As measured, F5 Ta1 (C2/m) has a density of 5.19 g/cm³ (monoclinic, calculated from X-ray cell) and a formation enthalpy of -1903 kJ/mol (at 298 K).
Q: What does r2SCAN+rVV10 give for F5 Ta1 (C2/m)?
A: The energy above the convex hull is 0.0 meV/atom, the cohesive energy of the solid is 5.62 eV atom⁻¹, the volumetric mass density is 5.77 g/cm3 and the spin-orbit-corrected formation energy per atom is -3.485 eV atom⁻¹.